Calculated properties

MoTaN (space group No. 129) by vdW-DF2 → electronic DOS in a window of about ±0.2 eV centered on the Fermi energy 0.292 states/eV per atom
Al10WTa (space group No. 149), neutral Ta-on-Al antisite defect (site 2 of 5), 36-atom cell by DFT-PBEsol → electronic DOS in a window of about ±0.4 eV centered on the Fermi energy 0.253 states/eV per atom
(111) Pt3Gd surface (space group No. 221), 9.4 Å film by DFT-r2SCAN → vacuum work function 4.21 eV
MoTaS2Te2 (space group No. 8) by PBE+D3(BJ) → mean spacing of neighbouring layers 6.542 Å
TaSi3C4 (space group P-43m) by MACE-MPA-0 (machine-learned potential) → polycrystalline transverse sound velocity 3.765 km/s, θD from elastic constants 554.0 K
(11-20) Sn2GeSeTe2 surface (space group No. 156), 4.3 Å film by DFT-PBEsol (remark: doubtful: it includes the strain energy of another functional's geometry) → specific surface energy 0.27 J/m^2
Na6I5Cl (space group C2/m) by SevenNet-0 (machine-learned potential) → bulk modulus K 15 GPa
CdZnTe2 (space group I-42d), (110) surface, 11.1 Å film by DFT-PBE → ionization energy 5.28 eV
InAgCs2Cl4F2 (space group No. 139) by DFT-PBEsol → ΔEf -1.73 eV/atom
Sn2Hf2Se3S5 (space group No. 8) by r2SCAN+D3(BJ)-ATM (remark: doubtful: it includes the strain energy of another functional's geometry) → ΔEf -1.15 eV/atom
rock-salt RbCl (space group No. 225) by DFT-PBEsol → cell volume per atom 35.0 Å³/atom; vs lab value: volume 35.60 Å³/atom (diffraction)
BaAgBi (space group P63/mmc), Rb substituting for Ba, 1 in 8 by DFT-r2SCAN → cell parameter a 4.953 Å, c lattice constant 9.553 Å, average distance from the impurity site to the 12 nearest atoms 3.751 Å, ΔV/V (per-atom volumes) 0.876 %
Co3Au (space group Pm-3m) by DFT-PBE → net spin moment 1.31 μB per atom
(11-20) AlScO3 surface (space group No. 160), 11.2 Å film by SevenNet-l3i5+D3(BJ) (machine-learned potential) → specific surface energy 1.64 J/m^2
(110) ordered GaP0.5As0.5 surface (space group No. 26), 10.3 Å film by PW91 (remark: doubtful: it includes the strain energy of another functional's geometry) → specific surface energy 0.55 J/m^2
Mg3ICl5 (space group No. 157) by r2SCAN+D3(BJ) → bulk modulus K 20 GPa